First-principles data

Ga3AlN4 in P-43m, Pb substituting for Al, 1 in 4; DFT-r2SCAN; maximum site-projected spin moment: 0.148 μ_B
H$_{2}$CrO$_{2}$ in Cmc2$_{1}$; rVV10 (remark: not the ground state); maximum site-projected spin moment: 2.988 μ_B
ScFeCl6 in R3, sheet, 2 layers; LAK; maximum site-projected spin moment: 4.054 μ_B
CrI3 in P3112, sheet, 2 layers; PBE+D3(BJ); maximum site-projected spin moment: 2.922 μ_B
MnI2 in P-3m1, sheet, 2 layers; HSEsol (remark: not the ground state); maximum site-projected spin moment: 4.517 μ_B
TiHf$_{2}$Ba$_{3}$O$_{9}$ in P-3m1, V$_{\mathrm{Ba}}^{0}$ defect (site 1 of 2), supercell size: 30 atoms; BLYP; maximum site-projected spin moment: 0.278 μ_B
MnMg$_{3}$O$_{4}$ in C2/m; DFT (LDA); maximum site-projected spin moment: 4.704 μ_B
Ge5SiN8 in Pm, neutral Ge vacancy (site 5 of 5), 28-atom cell; DFT-PBEsol (remark: doubtful); maximum site-projected spin moment: 0.662 μ_B
InSc$_{2}$N$_{3}$ in I4/mmm, Si$_{\mathrm{N}}$ defect (next to 4 In and 2 Sc), 1 out of 15; PW91; maximum site-projected spin moment: 0.212 μ_B
vanadium(III) oxychloride in Pmmn; DFT-HSE06; maximum site-projected spin moment: 1.875 μ_B [observed: ordered moment 1.3 μB (for V, 2 K, neutron powder diffraction)]
SnAlCuO$_{4}$ in Imma; DFT-PBE; maximum site-projected spin moment: 0.131 μ_B
NdNaS$_{2}$(11-20) in R-3m, 4.1-Å-thick slab; DFT-r2SCAN; maximum site-projected spin moment: 2.993 μ_B